First-principles data

ZrAu4Zn3 (P4/mmm)
functional: AM05
atomic volume: 16.3 Å^3/atom

Lu2InSn3O6 (C2/m), -2% biaxial strain in the (010) plane
functional: r2SCAN meta-GGA
remark: doubtful
elastic strain energy: 9.758 meV atom⁻¹

W₂Rh₃Zn (P4/mmm)
functional: MS2
density of states within about 0.2 eV of the Fermi energy: 0.487 states/eV per atom

Ta5Pt (C2/m)
functional: HSE06 hybrid DFT
Debye temperature from elastic constants: 287.9 K

AgNCO (P21/m), -4.5% uniaxial strain along [100], other dimensions held
functional: PET-MAD-S 1.6+D3(BJ) (machine-learned potential)
elastic strain energy: 3.374 meV atom⁻¹
uniaxial stress σ (positive in tension): -1.880 GPa

Na2PbSnCl6 (R3), -1% uniaxial strain along [0001]
functional: r2SCAN+D3(BJ)
calculated bandgap energy: 3.77 eV

Y6PO12 (R-3)
functional: DFT (PBEsol)
lowest optical-branch frequency at the BZ center (negative for an imaginary mode): 109.3 cm-1

WNi₃ (Pm-3n)
functional: DFT (PBEsol)
bulk modulus B_0: 271 GPa

YNiAs (P6₃/mmc)
functional: HSE06 hybrid DFT
atomic volume: 17.9 Å^3/atom

HfTaNb₂N₄ (P4mm)
functional: r2SCAN meta-GGA
heat of formation: -1.29 eV atom⁻¹

tungsten monoboride (I4₁/amd), with the lattice vectors of VB
functional: r2SCAN meta-GGA
basal-plane ρ_e-ph at 300 K: 7.429 micro-ohm cm
phonon-limited resistivity along the c axis at 300 K: 10.00 micro-ohm cm
λ_e-ph: 0.352
electron mean free path at 300 K: 12.66 nm
observed: unstrained WB (β, Cmcm): resistivity 86 μΩ cm; unstrained WB (β, orthorhombic Bf CrB-type, Cmcm): resistivity 25 μΩ cm

Ag₃AlGa₂O₆ (C2/m)
functional: vdW-DF2
remark: doubtful
harmonic mean of the directional hole effective masses: 1.291 mₑ

GaBAs₂ (P-4m2), pressure: 3 GPa
functional: r2SCAN meta-GGA
atomic volume: 17.5 Å^3/atom

Sc₂ZrZn₆ (P6/mmm)
functional: rVV10
remark: doubtful: it includes the strain energy of another functional's geometry
heat of formation: -0.33 eV atom⁻¹

LaNiGe (P-6m2)
functional: PET-OMat-S (machine-learned potential)
atomic volume: 21.3 Å^3/atom

Sr₂Ca₂Ru₄SiGe₃ (I4mm)
functional: vdW-DF3-opt2
density of states within about 0.4 eV of the Fermi energy: 0.462 states/eV per atom
SrCaRu₂Ge₂–SrCaRu₂Si₂ mixing energy (P4mm endmembers as reference): -3.693 meV atom⁻¹

Ca₂Na₂SeTeF₂ (P4mm)
functional: r2SCAN+rVV10
harmonic mean of the directional hole effective masses: 0.663 mₑ

Al₂S₂Se (I4₁md)
functional: HSE06 hybrid DFT
calculated bandgap energy: 3.85 eV

cubic BAs (F-43m), +1.12% shear strain between [110] and [001]
functional: PBEsol+SOC
calculated bandgap energy: 0.99 eV
observed: unstrained BAs (zincblende, F-43m): band gap 1.82 eV

ScMg₆Y (P4/mmm)
functional: DFT (PBEsol)
lowest optical-branch frequency at the BZ center (negative for an imaginary mode): 98.28 cm-1

B1 barium oxide, (110) in-plane biaxial strain of -0.5%
functional: PET-OMAD-S+D3(BJ) (machine-learned potential)
elastic strain energy: 0.436 meV atom⁻¹
average of the two in-plane principal stresses (tension taken as positive): -0.694 GPa

Be₂SSe (P-4m2), pressure: 4.5 GPa
functional: HSE06 hybrid DFT
calculated E_g (direct): 3.515 eV

cinnabar-type mercury telluride, (11-20) in-plane biaxial strain of +2%
functional: DFT (PBEsol)
calculated E_g (direct): 0.519 eV
observed: unstrained HgTe (F-43m): band gap 0 eV (a semimetal, at an unstated temperature)

Ta2MoAu (Fm-3m)
functional: r2SCAN meta-GGA
atomic volume: 17.2 Å^3/atom